First-principles data

Q: What does r2SCAN+D3(BJ) give for rock-salt barium monosulfide [Fm-3m, #225] (biaxially strained by +1% in the (001) plane)?
A: The computed band gap is 2.49 eV.
Experimentally, unstrained BaS (NaCl type, Fm-3m) has a band gap of 3.81 eV (single crystal, 2 K, indirect, X conduction band to Γ valence band).

Q: What does optB86b-vdW give for V3Sn [Pm-3n] (on the lattice of V3Ge)?
A: The computed band gap is 0.00 eV.
In the lab, unstrained V3Sn (Pm-3n) shows a band gap of 0 eV (a metal, no gap).

Q: What does PBE0@PBE give for Cs2AgSbCl6 double perovskite [Fm-3m]?
A: The computed band gap is 2.98 eV.

Q: What does GW (G0W0 from PBEsol) give for In2AlAs3 [I-4m2] (on the lattice of In2AlP3)?
A: The computed band gap is 1.67 eV.

Task: estimate the PBEsol result for SrGaGeH [P3m1, #156].
Answer: computed band gap 0.38 eV

Q: What does LDA give for intermetallic Ni2AgIn [Fm-3m, #225]?
A: The computed band gap is 0.00 eV.

Q: What does HSE06@PBE give for the rubidium platinum carbide Rb2PtC2 [P-3m1, #164]?
A: The computed band gap is 1.85 eV.

Q: What does r2SCAN+rVV10 give for the nickel carbide Ni2C [I4/mcm, #140]?
A: The computed band gap is 0.00 eV.

Task: estimate the LDA result for C40 niobium disilicide.
Answer: computed band gap 0.00 eV
In the lab, NbSi2 (P6422) shows a band gap of 0 eV (a metal, no gap).

Task: estimate the GW (G0W0 from PBEsol) result for cubic gallium monophosphide (biaxially strained by -3% in the (111) plane).
Answer: computed band gap 1.74 eV
When unstrained GaP (F-43m) is measured, the band gap is 2.35 eV (an indirect gap, at 1.3 K).

Task: estimate the HSE06 result for KO3Br [R3m, #160] (biaxially strained by +2.4% in the (0001) plane) (remark: doubtful: the step to a band edge, which was taken from another method's bands, may not hold here).
Answer: computed band gap 5.26 eV

Q: What does LDA give for 2H-aluminium nitride (biaxially strained by -1% in the (0001) plane)?
A: The computed band gap is 4.80 eV.
As measured, unstrained AlN (wurtzite, P63mc) has a band gap of 6.2 eV (298 K).

Task: estimate the WC result for PdTe2 (palladium ditelluride) [P-3m1, #164].
Answer: computed band gap 0.00 eV
Experiment gives it a band gap of 0 eV (C6, a metal, no gap).

Q: What does HSE06@PBE give for AlAs (aluminium arsenide) [F-43m, #216] (in the unit cell of AlP)?
A: The computed band gap is 1.91 eV.
Experiment gives unstrained AlAs (F-43m) a band gap of 2.16 eV.

Q: What does PBE give for AlIn3P4 [P-43m]?
A: The computed band gap is 1.05 eV.
In experiments on AlIn3P4 (alloy, P63mc), the band gap is 2.05 eV (nanostructure, 300 K, cathodoluminescence).

Q: What does HSE06@PBE give for BN [F-43m] (+2% biaxial strain in the (111) plane)?
A: The computed band gap is 5.75 eV.
As measured, unstrained BN (zincblende, F-43m) has a band gap of 6.4 eV (300 K).